{"formula": "Sr2NiTaO6", "sg": "Fm-3m, cubic", "case": "spin polarization neglected", "xc": "PBEsol", "volume [Å³/atom]": 11.8}
{"formula": "ZrPt2Se6", "sg": "C2/m, monoclinic", "case": "biaxially strained by +1.2% in the (001) plane", "xc": "r2SCAN+D3(BJ)", "hole mass (harmonic mean over directions) [m_e]": 0.658, "energy relative to the unstrained cell [meV/atom]": 1.509, "mean in-plane stress, positive in tension [GPa]": 0.896}
{"formula": "COS", "sg": "R3m, rhombohedral", "case": "under 2 GPa pressure", "xc": "LDA", "remark": "without LO-TO splitting", "highest zone-center phonon [cm-1]": 2037, "measured": "COS (R3m): highest zone-centre phonon = 2004 cm⁻¹ (film, 65 K, infrared transmission at normal incidence)"}
{"formula": "C2H8CdI2N4Se2", "sg": "P21/c", "case": "on the lattice of C2H8CdI2N4S2", "xc": "DD-RSH-CAM", "calculated band gap [eV]": 5.12}